DFT results

Formula; Space group; Case; lab value; Theory; Remark; Result
CSi3; P3m1; -; -; GFN1-xTB (tight binding); -; "stiffness matrix element C44 50.72 GPa; Poisson's ratio from the Hill-averaged bulk and shear moduli 0.270; empirical-model Hv 9.459 GPa; longitudinal sound speed in the polycrystalline material 8.994 km s⁻¹; transverse sound velocity v_t of the polycrystalline aggregate 5.052 km s⁻¹; Θ_D (elastic) 660.4 K"
cubic LaScO3; -; -; -; revTPSS; doubtful: it includes the strain energy of another functional's geometry; heat of formation -3.38 eV/atom
trigonal GeMo3C3Sn; P3m1; -; -; WC; doubtful: it includes the strain energy of another functional's geometry; heat of formation 0.58 eV/atom
orthorhombic GeSiO4; Cmmm; +0.8% axial strain in the [100] direction; -; rigid-ion Morse (force field); -; average volume per atom 8.9 A^3/atom
rhombohedral InAlO3; R-3c; at the lattice parameters of YAlO3; -; PBE0@PBE; -; calculated energy band gap 4.15 eV
wurtzite BP; P63mc; at 2.5 GPa; -; GFN1-xTB (tight binding); -; lowest zone-center optical phonon frequency (negative if imaginary) 190.3 cm^-1
cubic Al4SbP3; P-43m; -; -; PET-MAD-S 1.6 (machine-learned potential); -; heat of formation -0.55 eV/atom
tetragonal Ba2AlTaO6; P4/mmm; -; -; PBE; doubtful; m_h* (harmonic average over directions) 1.429 mₑ
WCSe; -; sheet, +3% biaxial strain in its plane; -; PBE; -; valence band maximum below the vacuum level 4.19 eV
B1 LiCl; -; -; band gap = 9.4 eV; HSE06@PBE; -; calculated minimum direct band gap 7.571 eV
Sb2AsPO10; C2; -0.75% uniaxial strain along [001]; -; PBE; -; average volume per atom 13.4 A^3/atom
ZnAg3; Cmmm; -; -; PET-OMat-S (machine-learned potential); -; average volume per atom 17.1 A^3/atom